Simulation summary

[PET-MAD-S 1.6 (machine-learned potential)] B3N2P in Imm2, #44, (100) in-plane biaxial strain of -1.5%, no out-of-plane cell relaxation: total energy per atom referenced to zero strain = 8.228 meV per atom, ⟨σ∥⟩ (tension positive) = -11.88 GPa
[r2SCAN] Al6P2AsSb3 in P3m1, #156: theoretical band gap = 0.7 eV
[PBEsol] KLiIn2Se4 in I-4, #82: CBM effective mass = 0.23 mₑ
[PBEsol] ScIn3Ga2N6 in P3m1, #156: bulk modulus = 150 GPa
[r2SCAN+D3(BJ)] CO2 in Pnma, at 3 GPa: theoretical lowest direct band-gap energy E_dir = 7.609 eV
[r2SCAN+D3(BJ)-ATM] Ruddlesden–Popper Sr3Ti2O7 in I4/mmm, #139, -0.8% (001) biaxial strain: total (electronic + ionic) dielectric constant = 68 [measured: unstrained Sr3Ti2O7 (Ruddlesden-Popper n=2, I4/mmm): static permittivity 57.9 (ceramic, 300 K, dielectric measurement)]
[HSE06] RbLi5H4At2 in C222: theoretical band gap = 3.9 eV
[HSE06] Ba2Ag2SeTeF2 in P4mm, #99, +1.5% (100) biaxial strain: theoretical band gap = 2.1 eV